Q: What does PET-MAD-S 1.6 (machine-learned potential) give for PdBa2H4 in I4/mmm, no. 139?
A: The lowest optical phonon frequency at Γ (imaginary shown as negative) is 67.94 1/cm.

Q: What does vdW-DF give for NbW2VSi8 in P4/mmm, no. 123?
A: The average volume per atom is 14.3 A^3/atom.

Task: estimate the r²SCAN result for ZnHgMg2Se4 in I-42m, no. 121.
Answer: calculated VBM–CBM gap 1.62 eV

Task: estimate the PET-MAD-S 1.6 (machine-learned potential) result for RaP2O6 in P-31m.
Answer: elastic stiffness coefficient c44 40.19 GPa, Hill-averaged Poisson ratio 0.279, v_L (polycrystal) 6.156 km s⁻¹, polycrystalline transverse sound velocity 3.409 km s⁻¹ and θ_D from elastic constants 490.5 K

Task: estimate the PBEsol result for ZrTa2N3 in P-62c, no. 190.
Answer: average volume per atom 11.8 A^3/atom

Q: What does optPBE-vdW give for rocksaline MoMgN2?
A: The calculated VBM–CBM gap is 0.77 eV.

Task: estimate the PBEsol result for alpha-GaAgO2 (biaxially strained by -3% in the (0001) plane).
Answer: E(ε) − E(0) 23.46 meV per atom and average in-plane stress (tensile positive) -10.51 GPa

Q: What does rev-vdW-DF2 give for CaPtZn2 in P4/mmm?
A: The average volume per atom is 18.0 A^3/atom.

In the lab, ICl3 (P-1) shows a = 5.48 Å (X-ray diffraction, on the paper's own axes). In the lab, ICl3 (P-1) at ambient pressure shows a density of 3.203 g/cm³ (233 K).
Task: estimate the HSE06+D3 result for ICl3 in P-1, no. 2 (4 GPa).
Answer: a-axis lattice constant 5.142 Å, lattice parameter b 5.421 Å, lattice parameter c 7.959 Å, density ρ 3.811 g/cm^3, average nearest-neighbour interatomic distance 2.406 Å and minimum first-shell distance around I 2.318 Å

Task: estimate the r²SCAN result for Ca2AuCuP2 in P-6m2.
Answer: ΔE_f -0.98 eV atom⁻¹

Q: What does r²SCAN give for FeInPbF6 in P3m1, no. 156 (remark: without LO-TO splitting)?
A: The maximum zone-center phonon frequency (no LO-TO splitting) is 511 1/cm.

Q: What does rVV10 give for Zr2TiS6 in C2/m?
A: The lowest optical phonon frequency at Γ (imaginary shown as negative) is -65.16 1/cm.